DFT results

Formula & Space group & System & Theory & Remark & Calculated band gap Eg [eV] & measured \\
\hline
demicheleite-(Br) (BiSBr) & - & - & B3LYP & it relaxed far from the starting structure & 2.98 & optical gap 1.96 eV (optical absorption) \\
perovskite RbCoF3 & - & - & HSEsol & - & 4.83 & - \\
zinc blende CdSe & F-43m, No. 216 & - & HSE06+D3 & - & 1.58 & band gap 1.7 eV (sphalerite, 300 K, direct) \\
orthorhombic KVO3 & Pbcm, No. 57 & - & HSEsol & - & 4.80 & band gap 3.1 eV (powder, 295 K, diffuse reflectance) \\
tetragonal Tl2CdSnSe4 & I-42m, No. 121 & cell and ions relaxed in r2SCAN+rVV10 & HSE06 with spin-orbit coupling & - & 0.89 & band gap 1.32 eV (300 K, optical absorption) \\
c-BAs & - & - & HSEsol & - & 1.75 & band gap 1.82 eV (zincblende) \\
monoclinic LaVI5O16 & P21/c, No. 14 & r2SCAN-optimized structure & B3LYP & - & 3.76 & - \\
zircon-type NdVO4 & - & r2SCAN-optimized structure & DD-r2SCANH & 4f levels left out & 5.63 & optical gap 3.72 eV (at room temperature, by reflectance and optical absorption, on a single crystal) \\
rhombohedral Bi2MnTe4 & R-3m, No. 166 & - & DFT-HSE06 & - & 1.37 & band gap 0.17 eV (single crystal, 30 K, infrared interband onset) \\
skutterudite IrSb3 & - & - & PBE0 & - & 1.32 & - \\
monoclinic Cs3Nb2AsSe11 & Cc, No. 9 & - & HSE06+D3 & - & 1.93 & - \\
monoclinic AlCl3 & C2/m, No. 12 & - & r2SCAN0 & - & 8.01 & - \\
MnTiO3-I & - & - & DFT (LDA) & - & 0.80 & - \\
calcite-type GaBO3 & R-3c, No. 167 & r2SCAN-optimized structure & CAM-B3LYP & - & 9.62 & - \\
GaN & - & - & DFT (LDA) & - & 2.13 & band gap 3.4 eV (hexagonal) \\
orthorhombic CaZrO3 & Pnma, No. 62 & - & revPBE+D3 & - & 4.07 & - \\
Ag2GeS3 & Cmc21 & - & RPBE & - & 0.47 & band gap 2.04 eV (powder, UV-vis diffuse reflectance) \\
orthorhombic CsErZnSe3 & Cmcm, No. 63 & cell and ions relaxed in r2SCAN+rVV10 & mBJ & 4f levels left out & 3.10 & optical gap 2.56 eV (for the face normal to the 10.9 Å axis, at an unstated temperature, by optical absorption, on a single crystal) \\
2H-MoSe2 & P63/mmc, No. 194 & cell and ions relaxed in r2SCAN+rVV10 & DD-r2SCANH with spin-orbit coupling & - & 1.34 & band gap 1.09 eV (2H) \\
tetragonal HgIn2Se4 & I-4, No. 82 & - & PBE0 & - & 2.09 & band gap 1.45 eV \\
monoclinic NaH3Se2O6 & P21/c, No. 14 & r2SCAN-optimized structure & r2SCAN0 & - & 6.82 & optical gap 4.95 eV (α, single crystal, 293 K, optical absorption edge) \\
defect chalcopyrite ZnGa2S4 & I-4 & - & vdW-DF2 & - & 1.76 & - \\
NaGe3P3 & Pmc21 & on the r2SCAN structure & r2SCANh & - & 1.86 & band gap 2.06 eV (powder, diffuse reflectance) \\
jeppeite (K2Ti6O13) & - & - & r2SCANh & - & 4.21 & band gap 3.5 eV (powder) \\
LuN & Fm-3m & on the r2SCAN structure & HISS & - & 1.34 & band gap 1.55 eV (rock-salt) \\
orthorhombic PbVO3Cl & Pnma, No. 62 & - & r2SCANh & - & 3.16 & band gap 2.25 eV (powder, diffuse reflectance) \\
monoclinic Zn2MoO4(SeO3) & P21, No. 4 & r2SCAN-optimized structure & HISS & - & 5.97 & - \\
P-phase NaNbO3 & - & - & DFT-PBEsol & - & 2.33 & optical gap 3.5 eV (at an unstated temperature, by electron energy-loss spectroscopy, on a polycrystal) \\
trigonal CaZn2P2 & P-3m1, No. 164 & r2SCAN-optimized structure & HISS & - & 1.81 & - \\
CuSO4·5H2O & P-1 & - & HSEsol & - & 4.52 & - \\
monoclinic SrCrO4 & - & - & r2SCAN+D3 & - & 3.12 & band gap 2.45 eV (monazite-type, optical absorption) \\
beryllonite (NaBePO4) & P21/c, No. 14 & - & PBE0 & - & 8.35 & - \\